First-principles data

- BaCsInP₂ in P4̄m2: DFT-PBEsol formation energy -0.32 eV/atom
- Cu3Cl2Br in Immm: DFT-PBE formation energy -0.20 eV/atom
- As₂GaIn₂P in P3m1: PET-OMAD-S (machine-learned potential) formation energy -0.23 eV/atom
- Mg₂S₆ScTa in Fm3̄m: DFT-PBE formation energy -0.72 eV/atom
- CoF₄Mn in Cmm2: revPBE (remark: doubtful: it includes the strain energy of another functional's geometry) formation energy -1.94 eV/atom
- CuTe₂Zn in Pmc2₁: SevenNet-l3i5 (machine-learned potential) formation energy -0.21 eV/atom
- Nb2Si3C5 in R3m: MACE-MPA-0 (machine-learned potential) formation energy -0.08 eV/atom
- As₂Pt in P3̄m1, starting from the P31m structure: PBE+D3(BJ) formation energy -0.20 eV/atom; vs experiment: As2Pt (Pa-3): formation enthalpy -176 kJ/mol, or -0.607 eV per atom (give or take 0.051, at 298 K, from decomposition pressures by torsion effusion)
- O₃SnZn in P2/c: DFT-r2SCAN formation energy -1.58 eV/atom
- Ge₂InN in P6₃/mmc: DFT-PBE formation energy 0.42 eV/atom
- ordered Rb₀.₅Na₀.₅O₄Br in R3m: MACE-MPA-0 (machine-learned potential) (remark: doubtful: it includes the strain energy of another functional's geometry) formation energy -0.44 eV/atom
- HfNbO₈Si₂ in P2: DFT-r2SCAN formation energy -2.92 eV/atom
- GaLuO₃ in R3̄: SevenNet-0 (machine-learned potential) formation energy -2.73 eV/atom
- KPb₂ in Fd3̄m: SevenNet-0 (machine-learned potential) formation energy -0.20 eV/atom
- NaSSbTe in Pmm2: DFT (LDA) (remark: doubtful: it includes the strain energy of another functional's geometry) formation energy -0.50 eV/atom
- CuSbSe₂ in R3̄m: r2SCAN+SOC formation energy -0.11 eV/atom; vs experiment: CuSbSe2 (Pnma): formation enthalpy -98.4 kJ/mol (at 298 K, by electromotive force measurements)